Benchmark for SmP5O14 (P21/c)

Volume. Calculations give 12.75 Å³/atom with r2SCAN meta-GGA. Experiment gives 12.71 Å³/atom (diffraction).